Computed values

DFT-r2SCAN predicts that Zr2GaP (zirconium gallium phosphide) in Cmcm, no. 63 has a wavenumber of the lowest-lying optical phonon at the Brillouin zone centre (negative if imaginary) of 74.07 cm^-1.
BEEF-vdW gives chalcopyrite ZnSiN2 a wavenumber of the lowest-lying optical phonon at the Brillouin zone centre (negative if imaginary) of 178.2 cm^-1.
DFT-HSE06 predicts that MgGeZn2S2O2 in Pmm2, no. 25 has an average distance from S to its 4 nearest neighbors of 2.371 Å.
DFT-PBEsol gives Cr2FeAl in Pmmm (-1.2% biaxial strain in the (001) plane) (remark: doubtful) a magnetic moment of 0.20 Bohr magnetons per atom.
PET-OMAD-S (machine-learned potential) predicts that ZrAgGa in P-6m2 has a wavenumber of the lowest-lying optical phonon at the Brillouin zone centre (negative if imaginary) of 80.85 cm^-1.
DFT (LDA) gives MgZnIn in P-62m (on the lattice of MgZnAl) a density of states N(E) averaged over approximately EF ± 0.2 eV of 0.328 states/eV per atom.
DFT-PBEsol gives MoHf3CN3 in Pm-3m, no. 221 a formation energy of -1.28 eV/atom.
HSE12s gives HgNaSbTe4 in I-4, no. 82 a calculated Eg^dir of 1.621 eV, an arithmetic mean of the Voigt and Reuss shear moduli of 3.61 GPa, an E_Hill of 9.81 GPa, a single-crystal elastic constant C11 of 17.93 GPa, a single-crystal elastic constant C12 of 7.01 GPa and a single-crystal elastic constant C13 of 9.95 GPa.
GFN1-xTB (tight binding) gives SiGe in Pmma, no. 51 (+4.5% biaxial strain in the (010) plane, other dimensions held) a strain energy per atom of 44.19 meV/atom and an avg. in-plane stress (+ = tension) of 5.828 GPa.
DFT-HSE06 gives SnGe9 in I-4m2 a formation energy of 0.03 eV/atom.
DFT-r2SCAN predicts that Al2Te3 (aluminum telluride) in Cc, no. 9 (at 0.5 GPa) has a lattice parameter a of 7.281 Å, a lattice parameter b of 12.77 Å, a lattice constant c of 7.252 Å, a density of 4.538 g/cm3, an average nearest-neighbor distance of 2.594 Å and a minimum first-shell coordination distance d_min of Al of 2.547 Å. In experiments on Al2Te3 (hexagonal) at ambient pressure, the density is 4.5 g/cm³ (298 K).
DFT-PBEsol predicts that KTaSe2 (potassium tantalum selenide) in P-6m2, no. 187 has a single-crystal elastic constant C13 of 35.95 GPa, a single-crystal elastic constant C33 of 117.8 GPa, a single-crystal elastic constant C44 of 35.76 GPa, a Poisson's ratio (Voigt–Reuss–Hill average) of 0.254, a longitudinal sound velocity vl (polycrystalline) of 4.079 km/s and a shear sound speed (polycrystalline) of 2.343 km/s.
DFT-PBEsol predicts that tetragonal scheelite VBiO4 has a volume of 12.6 Å3/atom. Experimentally, VBiO4 (Pbcn) has a volume of 13.51 Å³/atom (diffraction).
DSH predicts that Mg3Hg2ZnTe6 (magnesium mercury zinc telluride) in P3m1, no. 156 has a calculated bandgap energy of 1.34 eV.
DFT-r2SCAN predicts that Cu2SiS3 in Imm2, no. 44 has a calculated bandgap energy of 0.41 eV. Experimentally, Cu2SiS3 (phase not stated) has a band gap of 2.56 eV.
DFT-PBEsol predicts that CaZn5Te6 (calcium zinc telluride) in P-31m, no. 162 has a volume of 24.3 Å3/atom.
MACE-MPA-0 (machine-learned potential) gives the Sr-Ru-Pt compound Sr8RuPt3 in Pm-3m, no. 221 a longitudinal sound velocity vl (polycrystalline) of 2.931 km/s, a shear sound speed (polycrystalline) of 1.525 km/s and a θD from elastic constants of 156.6 K.
DFT-PBEsol gives the Li-Zn compound Li2Zn3 in P-3m1, no. 164 a compression modulus of 37 GPa.
DFT-r2SCAN predicts that monoclinic HfO2 (at 2 GPa) has a volume of 11.4 Å3/atom. Measurements on HfO2 (P21/c) at ambient pressure find a volume of 11.53 Å³/atom (diffraction).
PET-MAD-S 1.6 (machine-learned potential) gives ScCsGeBr3Cl3 in P1, no. 1 a volume of 36.1 Å3/atom.
DFT-r2SCAN predicts that Ba2OBrI in C2/m, no. 12 has a density of 4.230 g/cm3, a lattice parameter a of 16.73 Å, a lattice parameter b of 4.677 Å, a lattice constant c of 10.01 Å, a β angle of the conventional unit cell of 94.47 ° and an avg. 1NN shell distance (Ba site) of 2.556 Å.
vdW-DF-C09 gives SrMg2H6 (strontium magnesium hydride) in P-31m, no. 162 (-0.75% biaxial strain in the (11-20) plane) a strain energy per atom of 0.330 meV/atom and an avg. in-plane stress (+ = tension) of -0.518 GPa.
LC-ωPBE gives ZnBeSi2Sb2P2 in C2, no. 5 a volume of 20.8 Å3/atom.
DFT-PBEsol gives CsInO2 (cesium indium oxide) in R-3m, no. 166 an isotropically averaged refractive index n(λ → ∞) of 2.152 and an optical birefringence (extraordinary minus ordinary) of -0.085.
DFT-r2SCAN predicts that PbSn5SiO8 in Imm2, no. 44 has an average distance from Pb to its 2 nearest neighbors of 2.237 Å.
SCAN gives Hf2GeAs3 in P-4m2, no. 115 a density of states N(E) averaged over approximately EF ± 0.2 eV of 0.303 states/eV per atom.
r2SCAN+D3(BJ) gives Ga4NAs3 in Pmm2, no. 25 a volume of 19.1 Å3/atom.
LDA (VWN) gives HfZrTaN3 (hafnium zirconium tantalum nitride) in C2/c, no. 15 a density of states N(E) averaged over approximately EF ± 0.4 eV of 0.354 states/eV per atom.
DFT-r2SCAN gives Zr2TaNbGe2 (zirconium tantalum niobium germanide) in Immm, no. 71 (-3% biaxial strain in the (001) plane) a volume of 17.8 Å3/atom.
DFT-r2SCAN gives the Ti-Zn-Sn compound Ti6ZnSn2 in P-62m, no. 189 a phonon contribution to the basal-plane electrical resistivity at 300 K of 183.8 uOhm cm, a phonon contribution to the c-axis resistivity at 300 K of 30.19 uOhm cm, an electron-phonon coupling constant λ of 0.385 and an average distance an electron travels between collisions at 300 K of 2.608 nm.
MS0 gives RbAgS in P-6m2 a volume of 27.5 Å3/atom.
DFT-r2SCAN gives InCrO2 (indium chromium oxide) in R-3m, no. 166 a wavenumber of the lowest-lying optical phonon at the Brillouin zone centre (negative if imaginary) of 65.93 cm^-1.